DFT results

Q: What does MS-PBEl give for ScPt2In (P4/mmm, no. 123)?
A: The volume is 17.6 Å³ per atom.

Q: What does PBEsol give for MgHg3SSe2Te (Cm, no. 8) (+2.4% biaxial strain in the (100) plane) (remark: without LO-TO splitting)?
A: The highest zone-center phonon is 300 cm⁻¹.

Q: What does HSEsol give for YScNb2Ge2 (P4mm, no. 99)?
A: The calculated band gap is 0.00 eV.

Task: estimate the PBEsol result for AgSnGaF6 (P3, no. 143) (+1.5% biaxial strain in the (0001) plane).
Answer: volume 14.2 Å³ per atom

Task: estimate the HSE06 result for Ti3Pd5 (P4/mmm, no. 123) (+1.6% biaxial strain in the (110) plane).
Answer: calculated band gap 0.00 eV

Task: estimate the r2SCAN+SOC result for VMo2 (I4/mmm, no. 139).
Answer: calculated band gap 0.00 eV

Task: estimate the SevenNet-l3i5 (machine-learned potential) result for CaPb2SnTe4 (P2/m, no. 10).
Answer: formation energy -0.68 eV per atom

Task: estimate the SCAN0 result for Be2SnGeP4 (I-4).
Answer: calculated band gap 2.40 eV

Task: estimate the BEEF-vdW result for AgInSe (Cmcm, no. 63).
Answer: formation energy -0.09 eV per atom

Q: What does r²SCAN give for ordered Ge0.25Sn0.625Si0.125 (Cmm2, no. 35)?
A: The lowest optical phonon at the zone centre (negative if imaginary) is 44.37 cm⁻¹.

Task: estimate the LDA result for 3R-silver indium oxide.
Answer: lowest optical phonon at the zone centre (negative if imaginary) 79.71 cm⁻¹

Task: estimate the PBEsol result for NaAg3TiSe4 (P-43m, no. 215).
Answer: elastic constant C44 4.53 GPa, Poisson's ratio (Hill average) 0.402, longitudinal speed of sound in a polycrystal 3.032 km/s and elastic Debye temperature 139.8 K

Q: What does PET-OMAD-S (machine-learned potential) give for La4Cd3Ga (R-3m, no. 166) (on the lattice of La4Zn3Ga)?
A: The lowest optical phonon at the zone centre (negative if imaginary) is 39.68 cm⁻¹.

Task: estimate the PBEsol result for SrMg2N2 (P-3m1, no. 164) (+1% biaxial strain in the (0001) plane).
Answer: calculated smallest direct gap 1.768 eV

Task: estimate the r²SCAN result for NiRhAl3 (Cmcm, no. 63).
Answer: density 6.120 g/cm³, mean distance to the nearest neighbour 2.517 Å, lattice constant a 4.341 Å, lattice constant b 13.97 Å, lattice constant c 4.342 Å and mean distance from Ni to its 8 nearest neighbours 2.557 Å

Task: estimate the PBEsol result for CuMg2As2O8 (P-1, no. 2).
Answer: formation energy -1.70 eV per atom

Task: estimate the vdW-DF-C09 result for PbWS4 (P1, no. 1).
Answer: density of states within about 0.4 eV of the Fermi level 0.469 states/eV per atom

Q: What does r²SCAN give for In3Ga2P4As (Imm2, no. 44) (-0.5% biaxial strain in the (001) plane)?
A: The energy relative to the unstrained cell is 0.405 meV/atom and the mean in-plane stress, positive in tension is -0.545 GPa.

Q: What does PBEsol give for PbBi2TiO6 (R3)?
A: The volume is 14.9 Å³ per atom.

Task: estimate the r2SCAN+D3(BJ)-ATM result for α-PbO2-type germania.
Answer: mean electronic relative permittivity 4.087 and long-wavelength refractive index (mean over directions) 2.022
As measured, GeO2 (P42/mnm) has an electronic permittivity of 4.4 (along c). As measured, GeO2 (amorphous) has a refractive index of 1.603 (at 656 nm).

Q: What does r²SCAN give for ZrTe2 (R-3m)?
A: The density of states within about 0.2 eV of the Fermi level is 0.219 states/eV per atom.

Q: What does PET-OMat-S (machine-learned potential) give for indium titanate (In2TiO5) (Cmcm, no. 63)?
A: The bulk modulus is 148 GPa.

Task: estimate the r²SCAN result for Cs2K2SSe (R3m, no. 160).
Answer: calculated band gap 2.26 eV

Q: What does HSE06 give for Li3AsSe3S (Cm, no. 8)?
A: The volume is 23.0 Å³ per atom.